First-principles data

Within DFT-r2SCAN, Zn on the Si site (4-fold site) in thorium rhodium silicide (ThRhSi3) (space group I4mm) (1 of 15 replaced) is found to have a density of states within about 0.4 eV of the Fermi level of 0.342 states/eV per atom.

Mg on the Li site in cubic CsLiMoO4 (1 of 4 replaced) was studied in DFT-HSE06, where its calculated widest gap near the Fermi level equals 5.577 eV, its calculated gap between filled and empty levels equals 0.000 eV and its largest spin moment on one atom equals 0.108 μB. Measurements on undoped CsLiMoO4 (F-43m) find an optical gap of 4.2 eV (single crystal, optical absorption edge).

The (110) facet of zincblende CdTe (9.2 Å thick film) was studied in HSE06@PBE, where its calculated band gap equals 2.17 eV. Measurements on bulk CdTe (F-43m) find a band gap of 1.56 eV (bulk).

A nanosheet of gold bromide (AuBr) (space group P42/ncm) (2 ML) was studied in HSE06@PBE, where its calculated smallest direct gap equals 2.636 eV.

The (010) surface of TiGeO4 (space group Cmmm) (13.0 Å film) was studied in vdW-DF2, where its electron affinity equals 6.75 eV.

SiC (space group P-6m2) was studied in HSE03, where its calculated band gap equals 1.16 eV. As measured, SiC (hexagonal, P63mc) has a band gap of 3.26 eV.

Within DFT (LDA), niobium molybdenum sulfide (NbMo3S8) (space group P-6m2) is found to have a density of states within about 0.4 eV of the Fermi level of 0.189 states/eV per atom.

BaCO3 (space group R3m) was studied in HSE06@PBE, where its calculated smallest direct gap equals 6.314 eV.

Within DFT (LDA), intermetallic Au9Cd3SnPb2 (space group R3) is found to have a density of states within about 0.4 eV of the Fermi level of 0.304 states/eV per atom.

The (10-10) surface of GaNbC2 (space group P63mc) (11.9 Å film) was studied in DFT-PBE, where its ionization potential equals 3.48 eV.

Within SevenNet-0 (machine-learned potential), the (001) facet of RuNiGeSi (space group P21/m) (19.4 Å thick film) is found to have a surface energy of 0.97 J/m².

A neutral O self-interstitial in titanium vanadium oxide (TiVO4) (space group Pc) (36-atom supercell, elemental reference states) was studied in DFT-r2SCAN (remark: doubtful: it includes the strain energy of another functional's geometry), where its defect formation energy equals 1.62 eV.

P on the N site (site 2 of 6) in indium gallium aluminum nitride (In3GaAl2N6) (space group P1) (1 of 12 replaced) was studied in MACE-MPA-0 (machine-learned potential), where its substitution energy equals 1.75 eV.

GeSi4C (space group P3m1) was studied in PET-OMAD-S (machine-learned potential), where its lowest optical phonon at the zone centre (negative if imaginary) equals 84.32 cm⁻¹.

Within DFT-r2SCAN, the (100) surface of ZrTiCoSi2 (space group I-4m2) (3.8 Å film) (remark: doubtful: it includes the strain energy of another functional's geometry) is found to have a surface energy of 1.81 J/m².

The (11-20) facet of TlAlPAs (space group P3m1) (4.1 Å thick film) was studied in DFT-PBEsol, where its calculated smallest direct gap equals 1.882 eV.

Within HSE06@PBE, a sheet of SnHfO3 (space group R-3) (2 layers) is found to have a calculated band gap of 3.45 eV.

The (001) facet of tungsten germanide (WGe2) (space group I4/mmm) (4.1 Å thick film) was studied in DFT-PBEsol, where its density of states within about 0.2 eV of the Fermi level equals 1.221 states/eV per atom.

A sheet of PbCdTe2 (space group R3m) (1 layer) was studied in PET-OMat-S+D3(BJ) (machine-learned potential), where its cleavage energy equals 0.32 J/m².

Within PBE+D3(BJ), ordered TiCl1.5Br1.5 (space group R3) is found to have a calculated band gap of 0.00 eV.

Ge on the Ga site in indium gallium oxide (InGaO3) (space group R3c) (1 of 8 replaced) was studied in DFT-PBEsol, where its lattice constant a equals 5.286 Å, its lattice constant c equals 13.84 Å, its mean distance from the doped site to its 6 nearest neighbours equals 1.953 Å and its change in volume per atom equals 0.921 %.

A nanosheet of SnPtS2Se2 (space group C2/m) (1-layer) was studied in rev-vdW-DF2, where its ionization potential equals 6.19 eV.

The (0001) surface of rhombohedral Sb (space group R-3m) (14.7 Å film) was studied in r2SCAN+D3(BJ) (remark: doubtful), where its work function equals 4.31 eV. Experiment gives Sb (rhombohedral, R-3m) a work function of 4.6 eV.

Within DFT-r2SCAN, Al on the Si site (site 5 of 5) in ordered Si0.5Ge0.5 (space group P1) (1 of 15 replaced) (remark: doubtful: the k-mesh, or the interpolation on it, may be too coarse) is found to have a substitution energy of 0.29 eV.

Zn on the Al site (next to 6 Al, 2 Ni and 3 Pt) in intermetallic PtNiAl3 (space group Cm) (biaxial ε∥ = -0.5% on (11-20), doping level 1/18) was studied in DFT-PBEsol, where its lattice constant a equals 7.081 Å, its lattice constant b equals 4.121 Å, its lattice constant c equals 5.015 Å, its mean distance from the doped site to its 11 nearest neighbours equals 2.752 Å and its change in volume per atom equals -0.016 %.

Within DFT-PBE, the (001) surface of TiO2-II (space group Pbcn) (4.9 Å film) is found to have an ionization potential of 6.99 eV. When TiO2 (P42/mnm) is measured, the ionisation energy is 7.36 eV (single crystal, (001) face, photoelectron spectroscopy).

A nanosheet of InGaSSe (space group R3m) (4 ML) was studied in PBE+D3(BJ), where its cleavage energy equals 0.33 J/m².

Ta8Si7C (space group Fm-3m) was studied in PET-OMat-S (machine-learned potential), where its shear modulus (Hill average) equals 49.11 GPa, its Young's modulus (Hill average) equals 134.2 GPa, its elastic constant C11 equals 312.2 GPa, its elastic constant C12 equals 94.21 GPa, its elastic constant C44 equals 26.89 GPa and its highest zone-centre vibration of the computed cell equals 564.7 cm⁻¹.

ordered InBr0.75Cl0.25 (space group Cm) was studied in DFT-PBE, where its bulk modulus equals 11 GPa.

A neutral S self-interstitial in ordered SnS1.75Se0.25 (space group R3m) (24-atom supercell, elemental reference states) was studied in DFT-PBE, where its defect formation energy equals 1.18 eV.

The (110) surface of zinc-blende AlAs (space group F-43m) (8.0 Å film) was studied in DFT-PBEsol, where its surface energy equals 0.80 J/m².

Within DFT-PBEsol, the (311) facet of Pd (space group Fm-3m) (10.5 Å thick film) is found to have a density of states within about 0.2 eV of the Fermi level of 2.127 states/eV per atom.